DFT results

PBEsol predicts that a Bi_Se center (next to 3 Mo) in TaMoSe₄ (#187) (1 in 16) (remark: doubtful) has a density of states within about 0.4 eV of the Fermi level of 0.508 states/eV per atom.
r2SCAN gives a (100) slab of Ru₂CuAl₆ (#12) (12.5 Å film) a mean distance to the nearest neighbour of 2.562 Å, a distance between the film's outermost nuclei of 11.22 Å and a shortest distance between two atoms of 2.486 Å.
PBE predicts that a (112̄0) slab of ordered Mg₀.₄Hg₀.₂Zn₀.₄Te (#160) (4.5 Å film) has a surface energy of 0.2 J/m².
PBEsol predicts that a (101̄1) slab of Li₃Ga₂ (#166) (10.9 Å film) has a work function of 3.1 eV.
PBE+D3 predicts that the (11-20) surface of KNO3 (R3m) (11.0 Å film) has an electron affinity of 2.9 eV.
PBEsol predicts that Al4SbAs3 (P-43m) (remark: doubtful) has a static permittivity of 13.
HSE06@PBE gives a 2D slab of In₃Te₂S (remark: doubtful) an electron affinity of 4.1 eV.
PBEsol predicts that the (010) surface of ZrTiO4 (P21/m) (5.4 Å film) has a surface energy of 1.1 J/m².
HSE06@PBE predicts that In₂AlSb₃ (#119) has a computed band gap of 0.9 eV.
PBE predicts that the (100) surface of RuPtO4 (Cmmm) (6.4 Å film) has a mean distance to the nearest neighbour of 1.960 Å, a distance between the film's outermost nuclei of 5.824 Å and a shortest distance between two atoms of 1.876 Å.
PBEsol predicts that Pb substituting for Sb in RhSb3 (Im-3) (4.17% Pb) has a computed gap between filled and empty levels of 0.000 eV.
In experiments on CoSi2 (Fm-3m), the work function is 4.4 eV (approximate mid-value of reported values). PBEsol predicts that a (311) slab of fluorite-type CoSi₂ (#225) (8.0 Å film) has a work function of 5.0 eV.
In the lab, TlGaTe2 (I4/mcm) shows a Debye temperature of 155 K (TlSe type). r2SCAN gives TlGaTe₂ (#140) an elastic constant C44 of 13.52 GPa, a Poisson's ratio (Hill average) of 0.266, a longitudinal speed of sound in a polycrystal of 2.482 km/s, a transverse speed of sound in a polycrystal of 1.401 km/s and an elastic Debye temperature of 146.6 K.
PBEsol+D3(BJ) gives a (010) slab of Al₆As₄SbP (#8) (12.3 Å film) an electron affinity of 4.4 eV.
PBEsol gives the (10-10) surface of CoNi (R-3m) (4.9 Å film) a density of states within about 0.2 eV of the Fermi level of 1.394 states/eV per atom, a spin polarisation near the Fermi level of -76.87 % and a largest spin moment on one atom of 1.830 μB.
r2SCAN gives a Ga_Ge center (next to 2 Ge and 2 Si) in CGe₄Si₇ (#8) (8.33% Ga) a density of states within about 0.4 eV of the Fermi level of 0.099 states/eV per atom.
Experimentally, ZrC (Fm-3m) has a work function of 3.8 eV. PBE predicts that a (001) slab of rock salt ZrC (14.1 Å film) has a work function of 4.0 eV.
PBEsol predicts that Cu6Te2SSe3 (P3m1) (remark: doubtful: the cell and its end members may not have kept one structure) has an energy of mixing from Cu2SSe and Cu2TeSe in the P3m1 structure of 7.566 meV/atom.
PBEsol+D3(BJ) predicts that ordered AlAs₀.₇₅P₀.₂₅ (#215) has a volume of 22 Å³ per atom.
PBE predicts that BaS3 (P-421m) has an energy of formation of -1.1 eV per atom.
PET-OMat-S (machine-learned potential) predicts that In5GaP6 (P3m1) has a bulk modulus of 60 GPa.
In the lab, Ag (Fm-3m) shows a volume of 17.06 Å³/atom (diffraction). PET-MAD-S 1.6 (machine-learned potential) predicts that Ag (#63) has a volume of 17 Å³ per atom.
MACE-MPA-0 (machine-learned potential) gives the (100) surface of D023 HfAl3 (I4/mmm) (3.9 Å film) a surface energy of 1.6 J/m².
rev-vdW-DF2 gives a 2D slab of CrPCl (#156) (1 layer) a largest spin moment on one atom of 2.356 μB.